DFT results

## Mg2KCsF6 (P4/mmm)
r2SCAN, at 300 K with vibrations results
volume at 300 K with vibrations by r2SCAN: 14.01 Å³ per atom

## Al2BeS4 (I-42m)
r2SCAN, at 300 K with vibrations results
volume at 300 K with vibrations by r2SCAN: 19.39 Å³ per atom

## WHo6O12 (R-3)
r2SCAN, at 300 K with vibrations results
volume at 300 K with vibrations by r2SCAN: 13.35 Å³ per atom
observed: volume 13.48 Å³/atom (diffraction)

## CrHo2O6 (P21/m)
r2SCAN, at 300 K with vibrations results
volume at 300 K with vibrations by r2SCAN: 13.19 Å³ per atom

## Al2ZnS4 (I-42m)
r2SCAN, at 300 K with vibrations results
volume at 300 K with vibrations by r2SCAN: 20.88 Å³ per atom
observed: Al2ZnS4 (Fd-3m): volume 17.88 Å³/atom (diffraction)

## Na3TbB2O6 (P212121)
r2SCAN, at 300 K with vibrations results
volume at 300 K with vibrations by r2SCAN: 12.49 Å³ per atom

## TiWRe2 (Fm-3m)
r2SCAN, at 300 K with vibrations results
volume at 300 K with vibrations by r2SCAN: 15.20 Å³ per atom

## ZnSe
r2SCAN, at 300 K with vibrations results
volume at 300 K with vibrations by r2SCAN: 22.93 Å³ per atom
observed: volume 22.76 Å³/atom (diffraction)

## NbPmO4 (C2/c)
r2SCAN, at 300 K with vibrations results
volume at 300 K with vibrations by r2SCAN: 13.35 Å³ per atom

## MgTb2BaO5 (Pnma)
r2SCAN, at 300 K with vibrations results
volume at 300 K with vibrations by r2SCAN: 14.13 Å³ per atom

## NiSi2P3 (Imm2)
r2SCAN, at 300 K with vibrations results
volume at 300 K with vibrations by r2SCAN: 17.26 Å³ per atom

## 2H-CuInO2 (P63/mmc)
r2SCAN, at 300 K with vibrations results
volume at 300 K with vibrations by r2SCAN: 13.78 Å³ per atom
observed: CuInO2 (R-3m): volume 13.60 Å³/atom (diffraction)